DFT results

CaIn5Sn2 in I4/mmm was studied in linear response in PBEsol, where its electron-phonon coupling λ equals 1.00. Ac2RhTl4In4 in P4/mmm was studied in linear response in PBEsol, where its electron-phonon coupling λ equals 0.41. ThCo2B2C in I4/mmm was studied in linear response in PBEsol, where its electron-phonon coupling λ equals 0.23. orthorhombic osmium diboride was studied in linear response in PBEsol, where its electron-phonon coupling λ equals 0.46. As measured, OsB2 (Pmmn) has an electron–phonon coupling constant of 0.41 (orthorhombic, ceramic, by McMillan's formula, heat capacity and Tc). BaTaO3 in Pm-3m was studied in linear response in r²SCAN, where its electron-phonon coupling λ equals 0.22. Ti3Ta2Sb in P4/mmm was studied in linear response in PBEsol, where its electron-phonon coupling λ equals 0.71. Within linear response in PBEsol, LiC in Cmcm is found to have an electron-phonon coupling λ of 0.58. Within linear response in PBEsol, Ba2ZnAlGe2 in P-6m2 is found to have an electron-phonon coupling λ of 1.32. Within linear response in PBEsol, IrPdBe2 in Fm-3m is found to have an electron-phonon coupling λ of 0.15. Within linear response in PBEsol, Nb5W in Cmmm is found to have an electron-phonon coupling λ of 0.90. CaLaSb in I4/mmm was studied in linear response in PBEsol, where its electron-phonon coupling λ equals 0.24. Within linear response in r²SCAN, BeAl3 in Pm-3m is found to have an electron-phonon coupling λ of 0.60.